Simulation summary

Task: estimate the rSCAN result for La2Co2O3Se2 (I4/mmm, No. 139) (ferromagnetic).
Answer: density of states within about 0.2 eV of the Fermi level 0.214 states/eV per atom, spin polarisation near the Fermi level -92.33 % and largest spin moment on one atom 2.471 μB
As measured, La2Co2O3Se2 (I4/mmm) has an ordered moment of 3.29 μB (for Co, neutron powder diffraction).

Task: estimate the PBEsol result for Li4Fe4As3Bi (P4mm, No. 99).
Answer: formation energy -0.32 eV per atom

Task: estimate the PBEsol result for MgZn2O3 (I-4m2, No. 119) ((100) in-plane biaxial strain of +0.5%).
Answer: volume 11.9 Å³ per atom

Task: estimate the PBEsol result for full-Heusler TiFe2Sn (remark: doubtful).
Answer: density of states within about 0.2 eV of the Fermi level 0.136 states/eV per atom

Task: estimate the PBE result for LiIr (P-6m2, No. 187).
Answer: resistivity times mean free path, ρλ (along c) 656.2 10⁻¹⁶ Ω m²

Q: What does HSE06@PBE give for HfZrSnSiO8 (Pmmm, No. 47) (shear strain of +2.25% between the [010] and [100] directions)?
A: The calculated band gap is 3.65 eV.

Task: estimate the SevenNet-l3i5 (machine-learned potential) result for Al4SeS3 (Pm, No. 6) (remark: doubtful: it relaxed to a cell whose proportions differ from the given one's by over 8%).
Answer: bulk modulus 38 GPa

Q: What does PBEsol give for LaSbRu2O6 (R3, No. 146)?
A: The density of states within about 0.2 eV of the Fermi level is 0.684 states/eV per atom.

Task: estimate the HSE06@PBE result for BaSrMg4Bi4 (P-3m1, No. 164) (uniaxially strained by +1.2% along [1-100]).
Answer: calculated band gap 0.95 eV

Q: What does PBEsol give for Pb3Ti2SnO9 (Cm, No. 8)?
A: The hole mass (harmonic mean over directions) is 0.608 m_e.

Q: What does LDA give for Mo4S4SeTe3 (Pm, No. 6)?
A: The calculated smallest direct gap is 1.060 eV.

Q: What does PBEsol give for SnGe3SSe3 (Pmm2)?
A: The lattice constant a is 3.931 Å, the lattice constant b is 5.636 Å, the lattice constant c is 8.063 Å, the density is 5.630 g/cm³, the mean distance to the nearest neighbour is 2.671 Å and the shortest distance from Se to its first shell of neighbours is 2.635 Å.

Q: What does PBEsol give for MoNiSi4 (R-3m, No. 166) (at 2.5 GPa)?
A: The lattice constant a is 3.673 Å, the lattice constant c is 21.60 Å, the density is 5.270 g/cm³, the mean distance to the nearest neighbour is 2.324 Å and the mean distance from the Mo site to its 8 nearest neighbours is 2.545 Å.

Task: estimate the RPBE result for Ru3PtNi3Ge4 (P3m1, No. 156) ((0001) in-plane biaxial strain of -1.5%).
Answer: density of states within about 0.4 eV of the Fermi level 0.708 states/eV per atom

Q: What does WC give for CoPtPd (P3m1, No. 156)?
A: The density of states within about 0.2 eV of the Fermi level is 1.043 states/eV per atom, the mean Fermi velocity is 3.869 10⁵ m/s, the spin polarisation near the Fermi level is -63.16 % and the largest spin moment on one atom is 1.993 μB.

Q: What does PBEsol give for RbYOS (Pmm2)?
A: The volume is 27.6 Å³ per atom.

Task: estimate the PBE+D3(BJ) result for indium mononitride (P-6m2, No. 187).
Answer: density of states within about 0.2 eV of the Fermi level 0.183 states/eV per atom, mean Fermi velocity 3.984 10⁵ m/s and energy relative to the wurtzite structure 527.1 meV/atom

Task: estimate the PBE result for TiGeO4 (Cmmm, No. 65) ((010) in-plane biaxial strain of +1%).
Answer: volume 10.5 Å³ per atom

Q: What does PBE give for SrMg2SnH8 (P-3m1)?
A: The formation energy is 0.07 eV per atom.

Task: estimate the PBE result for tungsten triselenide (C2/m, No. 12).
Answer: density of states within about 0.4 eV of the Fermi level 0.554 states/eV per atom

Q: What does r²SCAN+D3(BJ) give for protactinium(V) oxybromide (C2/m, No. 12) (shear strain of +3.6% between the [100] and [010] directions) (remark: doubtful)?
A: The hole mass (harmonic mean over directions) is 2.105 m_e.

Q: What does PET-OMAD-S (machine-learned potential) give for HfO2 (P42/nmc) (+2% uniaxial strain along [001])?
A: The lowest optical phonon at the zone centre (negative if imaginary) is 69.16 cm⁻¹.

Task: estimate the PET-OMat-S (machine-learned potential) result for nickel (Fm-3m, No. 225).
Answer: shear modulus (Hill average) 93.10 GPa, Young's modulus (Hill average) 242.8 GPa, elastic constant C11 283.6 GPa, elastic constant C12 168.2 GPa, elastic constant C44 128.3 GPa and Poisson's ratio (Hill average) 0.304
In experiments on it, the shear modulus is 76 GPa (electroformed), the Young's modulus is 205 GPa (fcc, 288 K), the C11 is 247 GPa (cubic, single crystal, 298 K), the C12 is 147.3 GPa (fcc), the C44 is 124.7 GPa (fcc) and the Poisson's ratio is 0.32 (fcc, polycrystal, derived from measured elastic moduli).

Task: estimate the LDA result for LaBi2AlO6 (R3, No. 146).
Answer: calculated smallest direct gap 2.783 eV